DFT results

Crystal & Symmetry & Case & experiment & Theory & Remark & Result \\
\hline
W6AlSiC4 & P-6m2 & on the lattice of Ti6AlSiC4 & - & GGA-PBEsol & - & mean density of states in a window of roughly ±0.4 eV centred on EF 0.625 states/eV per atom \\
anti-CdCl2-type Cs2O & R-3m, No. 166 & -3.6% biaxial strain in the (0001) plane & unstrained Cs2O (R-3m): volume 33.10 Å³/atom (diffraction) & MACE-MPA-0 (machine-learned potential) & doubtful: it relaxed to a cell whose proportions differ from the given one's by over 8% & V/N 40.8 A^3/atom \\
MoP & P-6m2, No. 187 & - & volume 14.35 Å³/atom (diffraction) & DFT-LDA & - & V/N 14.0 A^3/atom \\
TaGe2 & P6222 & -0.5% uniaxial strain along [0001] & unstrained TaGe2 (P6222): volume 15.79 Å³/atom (diffraction) & r²SCAN & - & V/N 16.0 A^3/atom \\
Pb2SnHfO6 & P4/mmm, No. 123 & on the lattice of Pb2SnTiO6 & - & GGA-PBEsol & - & calculated band-gap energy 2.45 eV \\
Co2HfSi2 & I4/mmm, No. 139 & +2.4% uniaxial strain along [001] & - & PET-OMAD-S (machine-learned potential) & - & V/N 13.1 A^3/atom \\
rock-salt HfN & Fm-3m & at 4.5 GPa & HfN (Fm-3m): plasma energy 8.09 eV (film, 295 K, Drude-Lorentz fit to published optical spectra) & GGA-PBEsol & - & mean density of states in a window of roughly ±0.2 eV centred on EF 0.305 states/eV per atom; ⟨vF⟩ 10.94 10⁵ m/s; polarization-averaged intraband plasma energy 9.241 eV; direction-averaged resistivity scaling figure of merit (ρ0λ) 6.561 10⁻¹⁶ Ω m² \\
Sn3Sb2Te6 & C2/m, No. 12 & - & - & GGA-PBEsol & - & V/N 31.6 A^3/atom \\
CoNbMo2O10 & P4mm, No. 99 & - & - & optB88-vdW & doubtful: the gap is so narrow that the bands may be inverted & directionally averaged hole effective mass (harmonic mean) 1.695 mₑ \\
L11 PtAg & R-3m & - & - & GGA-PBEsol & - & mean density of states in a window of roughly ±0.2 eV centred on EF 0.420 states/eV per atom; ⟨vF⟩ 8.122 10⁵ m/s \\
Mo3CrN4 & P2/m, No. 10 & - & - & GGA-PBE & - & V/N 9.6 A^3/atom \\
FePtNi2 & P-6m2, No. 187 & -1.2% uniaxial strain along [1-100] & - & GGA-PBE & - & net magnetization 1.07 Bohr magnetons per atom \\